formula & symmetry & case & method & remark & highest zone-center phonon frequency [cm-1] & measured \\
\hline
Ba₂CuCd₄Al₃ & No. 115 & - & MACE-MPA-0 (machine-learned potential) & without LO-TO splitting & 206 & - \\
HfCr₄Zn₃ & No. 123 & - & PET-OMat-S (machine-learned potential) & not the ground state; without LO-TO splitting & 214 & - \\
Pt₂Pd₅ & No. 12 & - & EAM (force field) & without LO-TO splitting & 203 & - \\
SrPdCoAl₅ & No. 44 & - & PBEsol & without LO-TO splitting & 442 & - \\
AgScSiSe4 & I-4 & - & PBEsol & without LO-TO splitting & 413 & - \\
Ni₂CuAl₄ & No. 160 & - & EAM (force field) & doubtful: it relaxed to a cell whose proportions differ from the given one's by over 8%; without LO-TO splitting & 295 & - \\
TaCu₄Al₃ & No. 123 & - & HSE06 & without LO-TO splitting & 298 & - \\
Cu₂ZrTe₃ & No. 11 & - & rVV10 & without LO-TO splitting & 221 & - \\
CsLaS₂ & No. 194 & - & MACE-MPA-0 (machine-learned potential) & without LO-TO splitting & 268 & - \\
Ir₂Ni₂GeSi & No. 99 & - & r2SCAN & without LO-TO splitting & 437 & - \\
ZnGaAlSe₄ & No. 82 & - & MACE-MPA-0 (machine-learned potential) & without LO-TO splitting & 337 & - \\
NaZn2AlSe4 & I-42m & - & PET-OMat-S (machine-learned potential) & without LO-TO splitting & 345 & - \\
Ca₂ZrSnO₆ & No. 6 & - & SevenNet-l3i5 (machine-learned potential) & without LO-TO splitting & 720 & - \\
Ga₂Al₃PAs₄ & No. 44 & - & GFN1-xTB (tight binding) & without LO-TO splitting & 384 & - \\
TaTiV₅Pd & No. 71 & - & PET-OMat-S (machine-learned potential) & without LO-TO splitting & 263 & - \\
SnSSe & No. 186 & ε_biax = +2% in the (0001) plane & r²SCAN+D3(BJ) & without LO-TO splitting & 317 & - \\
Lu₉ZnGa₂ & No. 65 & - & SevenNet-0 (machine-learned potential) & doubtful: it relaxed to a cell whose proportions differ from the given one's by over 8%; without LO-TO splitting & 127 & - \\
Y₃Tl & No. 221 & - & PBEsol & without LO-TO splitting & 174 & - \\
Mg6Rh8ZnCd & Cmmm & - & MACE-MPA-0 (machine-learned potential) & without LO-TO splitting & 290 & - \\
SrCuO₂ & No. 65 & - & PBEsol & without LO-TO splitting & 529 & SrCuO2 (Cmcm): highest zone-centre phonon = 580 cm⁻¹ (single crystal, polarized far-infrared reflectivity fit) \\
Co₂PtNi₈ & No. 12 & - & EAM (force field) & without LO-TO splitting & 302 & - \\
TiFe₂Al & No. 123 & ε_biax = -2.25% in the (100) plane & vdW-DF2 & without LO-TO splitting & 372 & - \\
KGaSe₂ & No. 122 & - & PET-OMAD-S (machine-learned potential) & without LO-TO splitting & 249 & - \\
Sr₂GaSe₄ & No. 14 & - & r2SCAN & without LO-TO splitting & 287 & - \\